ordered Mg₀.₅Cd₀.₅S [P3m1], at a pressure of 4 GPa by DFT (LDA) -> min. optical phonon freq. at Γ (imag. as negative) 50.06 cm⁻¹
Al₄AgNiMn₂ [Pmmm] by PET-OMat-S (machine-learned potential) (remark: without LO-TO splitting) -> highest phonon wavenumber at q = 0 (without LO–TO splitting) 373 cm⁻¹
SnPbCs₂Br₆ [P4/mmm] by DFT-PBE -> atomic volume 42 Å³/atom
ordered Ta₀.₈Nb₀.₂C [C2/m] by DFT-PBEsol -> lattice parameter along the a axis 10.43 Å, unit-cell parameter b 3.140 Å, cell length c 7.699 Å, mass density 13.28 g cm⁻³, mean NN distance 2.212 Å, angle β between the conventional lattice vectors a and c 119.5 degrees
zirconium orthogermanate [Cmmm], at a pressure of 3 GPa by DFT-PBEsol -> lattice parameter along the a axis 6.505 Å, unit-cell parameter b 6.643 Å, cell length c 3.051 Å, mass density 5.740 g cm⁻³, mean NN distance 1.933 Å, shortest Zr–neighbor distance in the first coordination shell 2.053 Å
Ti₂CaSr₂O₇ [I4mm], biaxially strained by +1.5% in the (100) plane by rigid-ion Morse (force field) -> atomic volume 13 Å³/atom
AlSb [R-3m] by DFT-PBEsol (remark: without LO-TO splitting) -> highest phonon wavenumber at q = 0 (without LO–TO splitting) 189 cm⁻¹; vs experiment: AlSb (F-43m): highest zone-centre phonon 319 cm⁻¹ (infrared reststrahlen reflectivity)
nickel(II) tungstate [P2/c], [100] axis strained uniaxially by +1% by DFT-PBEsol (remark: not the ground state; without LO-TO splitting) -> highest phonon wavenumber at q = 0 (without LO–TO splitting) 826 cm⁻¹; vs experiment: unstrained NiWO4 (monoclinic wolframite, P2/c): highest zone-centre phonon 892 cm⁻¹ (single crystal, 300 K, polarized Raman scattering)
MnSe [R-3m] by DFT-PBEsol -> atomic volume 19 Å³/atom; vs experiment: MnSe (P63mc): volume 24.70 Å³/atom (diffraction)
SiC₇ [P4̄3m] by MACE-MPA-0 (machine-learned potential) -> atomic volume 7 Å³/atom
wurtzite indium(III) nitride, biaxially strained by +1% in the (101̄0) plane by DFT-PBEsol (remark: without LO-TO splitting) -> highest phonon wavenumber at q = 0 (without LO–TO splitting) 552 cm⁻¹; vs experiment: InN (F-43m): highest zone-centre phonon 457 cm⁻¹ (film, Raman scattering)
Pb2HfZrO6 [P4/mmm] by DFT-PBE (remark: doubtful: it includes the strain energy of another functional's geometry) -> heat of formation -2.5 eV atom⁻¹
Ga₃In₃N₄As₂ [P3m1] by DFT-PBEsol (remark: doubtful: it includes the strain energy of another functional's geometry) -> heat of formation 0.0 eV atom⁻¹
TiSiC₂ [P6₃mc] by DFT-PBE -> atomic volume 12 Å³/atom
CrPtLiF₆ [P3̄1c] by PBE+U -> atomic volume 12 Å³/atom
MoReO₆ [P2₁/m], cell parameters taken from WMoO₆ by DFT-PBE -> density of states within about 0.4 eV of the Fermi energy 0.225 states/eV per atom